DFT results

formula, symmetry, system, functional, remark, result, measured
TaNb2Au6, R-3m, -, LDA (VWN), -, density of states within about 0.2 eV of the Fermi energy 0.300 states/eV per atom, -
K2O, P42/mnm, -, OFR2, -, volume 25 Å³/atom, K2O (Fm-3m): volume 22.22 Å³/atom (diffraction)
trigonal Zn6SSeTe4, #156, -, MN15, -, calculated lowest direct band-gap energy E_dir 2.706 eV, -
orthorhombic ordered Hg0.5Mg0.5Se, #26, +2.4% biaxial strain parallel to (001), PET-OMAD-S+D3(BJ) (machine-learned potential), without LO-TO splitting, maximum zone-center phonon frequency (no LO-TO splitting) 282 cm^-1, -
rhombohedral HfMgN2, #166, pressurized to 10 GPa, PBEsol, -, calculated lowest direct band-gap energy E_dir 2.245 eV, -
α-tin selenide, #62, -, rVV10, -, volume 29 Å³/atom, SnSe (Fm-3m): volume 27.27 Å³/atom (diffraction)
trigonal CMn2, #164, using the CV2 cell parameters, r²SCAN, -, density of states within about 0.2 eV of the Fermi energy 0.599 states/eV per atom; average vF 3.494 10⁵ m/s; near-EF spin polarization -36.60 %; maximum site-projected spin moment 2.742 μ_B, -
tetragonal TaYAs, #139, "+2.25% biaxial strain in (001), no Poisson relaxation", PBEsol, -, density of states within about 0.2 eV of the Fermi energy 0.639 states/eV per atom; energy relative to the unstrained structure 18.79 meV atom⁻¹; mean in-plane stress σ∥ (positive = tensile) 6.360 GPa, -
tetragonal AuRh, #141, using the RhPt cell parameters, PBEsol+DMFT, -, largest long-lived d-shell local moment in the paramagnetic state 0.297 μ_B; maximum equal-time d-shell moment 1.264 μ_B; quasiparticle mass enhancement 1.325, -
rhombohedral Nb2LaCaO6, #155, -, MS-PBEl, -, density of states within about 0.2 eV of the Fermi energy 0.465 states/eV per atom, -
In3P2As, C222, -, PBEsol, -, incompressibility 63 GPa, -
tetragonal ordered Sn0.5Si0.5S2, #82, -, PBEsol, -, polarization-averaged long-wavelength refractive index 2.426; optical anisotropy Δn (ne − no) 0.079, -
Ga3P2As, P3m1, +1.5% biaxial strain in the (0001) plane, r²SCAN, -, energy relative to the unstrained structure 5.305 meV atom⁻¹; mean in-plane stress σ∥ (positive = tensile) 2.768 GPa, -
TaNbRu4Cu2, I4/mmm, -, r²SCAN, -, E_f -0.1 eV/atom, -
NbPt2, Immm, "+3% uniaxial strain along [010], other dimensions held", HISS, -, calculated energy band gap 0.0 eV, -
monoclinic Al2Si2O7, #12, -, LDA, -, effective mass of electrons 0.43 m_0, -